Simulation summary

1. fluorite-type LuH2 (Fm-3m, No. 225), +1% biaxial strain parallel to (111): r2SCAN meta-GGA (remark: without LO-TO splitting) highest optical phonon frequency at Γ 1216 cm⁻¹; vs expt.: unstrained LuH2 (Fm-3m): highest zone-centre phonon = 1200 cm⁻¹ (powder, Raman spectroscopy)
2. Ge3Si (P-6m2, No. 187), ε_[0001] = +1.5%, uniaxial: r2SCAN meta-GGA (remark: without LO-TO splitting) highest optical phonon frequency at Γ 397 cm⁻¹
3. Nb5Zr (P2/m, No. 10): DFT (PBE) V/N 18.9 Å3/atom
4. alpha-Zr (P6_3/mmc, No. 194), ε_[11-20] = -1%, uniaxial: DFT (PBEsol) V/N 22.4 Å3/atom; vs expt.: unstrained Zr (P63/mmc): volume = 23.28 Å³/atom (diffraction)
5. Li2BiNbO6 (R-3), at 6 GPa: DFT (PBE) V/N 11.1 Å3/atom
6. orthorhombic GeS (Pnma, No. 62), +3.6% (100) biaxial strain, out-of-plane dimension fixed: DFT-LDA hole conductivity effective mass (directional harmonic mean) 0.439 m0, ΔE vs. the undeformed cell 17.13 meV atom⁻¹, average in-plane stress (σxx + σyy)/2 (tensile > 0) 3.919 GPa; vs expt.: unstrained GeS (orthorhombic layered, Pnma): hole mass = 2.44 m_e (along c, 77 K, ARPES)
7. hexagonal TiBaS3 (P6_3/mmc, No. 194): DFT-LDA V/N 21.3 Å3/atom; vs expt.: volume = 22.92 Å³/atom (diffraction)
8. GaScYN3 (I4mm, No. 107): DFT (PBE) (remark: doubtful) hole conductivity effective mass (directional harmonic mean) 0.406 m0
9. NbTiZrN3 (I4mm, No. 107), +0.5% biaxial strain parallel to (001): DFT-LDA electronic density of states near the Fermi level (within about 0.2 eV) 0.440 states/eV per atom
10. AuCoNbY (Amm2, No. 38), at a pressure of 3 GPa: rSCAN electronic density of states near the Fermi level (within about 0.2 eV) 0.465 states/eV per atom, mean carrier speed at the Fermi energy 3.792 10⁵ m/s
11. SnSi4C5 (P3m1, No. 156): GLLB-SC hole conductivity effective mass (directional harmonic mean) 0.599 m0
12. orthorhombic FeS2, ε_[001] = +0.8%, uniaxial: DFT (PBE) (remark: doubtful) hole conductivity effective mass (directional harmonic mean) 0.942 m0